r2SCAN run on orthorhombic NbFeBa2O6 (Amm2), FM state finished: theoretical band gap = 0.0 eV
SevenNet-l3i5 (machine-learned potential) run on rhombohedral InAgSTe (R3m) finished: formation energy = -0.2 eV/atom
MACE-MPA-0 (machine-learned potential) run on In2NAs (Pmn21), +1.2% biaxial strain in the (001) plane (remark: without LO-TO splitting) finished: highest zone-center phonon = 458 cm-1
CHGNet 0.3.0 (machine-learned potential) run on A-type Y2O3 (P-3m1), -2% biaxial strain in the (10-10) plane finished: energy relative to the unstrained cell = 2.645 meV/atom, mean in-plane stress, positive in tension = -1.654 GPa
PBE run on rhombohedral GaPt8Sc2Sb (R3m), lattice parameters set to Lu2Pt8GaSb values finished: density of states within about 0.4 eV of the Fermi level = 0.466 states/eV per atom
GFN1-xTB (tight binding) run on SnGe (I-4m2), +0.8% biaxial strain in the (001) plane finished: energy relative to the unstrained cell = 0.875 meV/atom, mean in-plane stress, positive in tension = 0.542 GPa
PBE run on LiIr (P-6m2) finished: resistivity times mean free path, ρλ (along c) = 656.2 10⁻¹⁶ Ω m²
PBE run on Mg2Hg2S3Se (P3m1) finished: formation energy = -0.8 eV/atom
PBE run on cubic YSi3 (Pm-3m), at a pressure of 10 GPa finished: theoretical band gap = 0.0 eV
PET-OMat-S (machine-learned potential) run on orthorhombic BiInCu6 (Pmm2) finished: bulk modulus = 90 GPa
LDA run on hexagonal TiZrN2 (P-6m2), under biaxial strain of -1.5% in the (0001) plane finished: density of states within about 0.2 eV of the Fermi level = 0.284 states/eV per atom, energy relative to the unstrained cell = 9.616 meV/atom, mean in-plane stress, positive in tension = -9.973 GPa
PET-MAD-S 1.6 (machine-learned potential) run on rhombohedral Cu5S4Se (R3m) finished: lowest optical phonon at the zone centre (negative if imaginary) = 40.79 cm⁻¹
PET-OMat-S (machine-learned potential) run on rhombohedral Ba3AsPO8 (R3m), ε_[0001] = +3%, uniaxial finished: energy relative to the unstrained cell = 4.204 meV/atom, uniaxial stress, positive in tension = 2.690 GPa
r2SCAN run on Ni finished: density of states within about 0.2 eV of the Fermi level = 1.260 states/eV per atom, mean Fermi velocity = 3.486 10⁵ m/s, spin polarisation near the Fermi level = -77.20 %, largest spin moment on one atom = 0.829 μB [experimental value: ordered moment 0.62 μB (for Ni, neutron scattering)]
PBE run on orthorhombic Ti3HfO8 (Cmmm), ε_[100] = +2%, uniaxial finished: longest distance from Ti to its first shell of neighbours = 2.050 Å, mean transverse strain = -0.246 %
LDA run on tetragonal Al4CuAg (P4/mmm) (remark: doubtful: it includes the strain energy of another functional's geometry) finished: formation energy = 0.1 eV/atom